Calculated properties

1. trigonal In3Al3P5N (space group P3m1): LDA mean atomic volume 21 A^3/atom
2. WO3 (space group Pbcn), -0.5% uniaxial strain along [100]: CHGNet 0.3.0 (machine-learned potential) (remark: doubtful: the cells may differ in a second way, such as a distortion that only some of them made, so their differences needn't come from the stated change) mean atomic volume 14 A^3/atom; vs measured: unstrained WO3 (P21/c): volume 13.24 Å³/atom (diffraction)
3. tetragonal intermetallic SrMg2Sn2 (space group I4/mmm): vdW-DF-cx mean atomic volume 28 A^3/atom
4. tetragonal indium gallium phosphide InGa6P7 (space group I-4m2): r²SCAN mean atomic volume 21 A^3/atom
5. orthorhombic intermetallic VNi2 (space group Cmcm): MACE-MPA-0 (machine-learned potential) mean atomic volume 12 A^3/atom; vs measured: VNi2 (Immm): volume 11.57 Å³/atom (diffraction)
6. Li2TlAsBr6 (space group R-3): LDA mean atomic volume 28 A^3/atom
7. Ru2Al3 (space group I4/mmm): PET-MAD-S 1.6 (machine-learned potential) mean atomic volume 14 A^3/atom
8. orthorhombic chromium germanide CrGe2 (space group Fmmm): SCAN mean atomic volume 13 A^3/atom
9. Ge4SSeTe2 (space group R-3m), at 1.5 GPa: PET-MAD-S 1.6 (machine-learned potential) mean atomic volume 23 A^3/atom
10. Sc3CoAl4 (space group Im-3m): PBEsol mean atomic volume 17 A^3/atom
11. TaRuPtCu (space group Pmmm): AM05 mean atomic volume 14 A^3/atom
12. AgAlO2 (space group P63/mmc), +2% biaxial strain in the (0001) plane: OFR2 mean atomic volume 11 A^3/atom; vs measured: unstrained AgAlO2 (P63/mmc): volume 11.09 Å³/atom (diffraction)
13. tetragonal La2RhNiB2N2 (space group P-4m2): PBEsol mean atomic volume 13 A^3/atom
14. orthorhombic intermetallic Ca2Pd2Ag (space group Immm): r²SCAN mean atomic volume 22 A^3/atom
15. rhombohedral GaSnSbTe4 (space group R3m): optPBE-vdW mean atomic volume 32 A^3/atom
16. tetragonal intermetallic ScZrNi2 (space group P4/mmm): MACE-MPA-0 (machine-learned potential) mean atomic volume 17 A^3/atom
17. β-cristobalite silicon dioxide (space group I-42d): r²SCAN+D3(BJ) mean atomic volume 14 A^3/atom; vs measured: SiO2 (P3221): volume 12.54 Å³/atom (diffraction)
18. Au2ZnSiTe4 (space group I-42m): optB88-vdW mean atomic volume 31 A^3/atom
19. VWNbC3 (space group Imm2): r²SCAN mean atomic volume 10 A^3/atom
20. La3SbBiAs (space group C2/c), at 2 GPa: HSE06 mean atomic volume 32 A^3/atom
21. tetragonal Ti2Pd2Au2InAl (space group P-4m2): PBEsol mean atomic volume 16 A^3/atom
22. monoclinic Hg8S6TeSe (space group Pm): PET-MAD-S 1.6 (machine-learned potential) mean atomic volume 28 A^3/atom
23. rhombohedral indium tin oxide InSnO2 (space group R-3m): LDA mean atomic volume 15 A^3/atom
24. trigonal Sc3As2Bi (space group P-3m1): HISS mean atomic volume 22 A^3/atom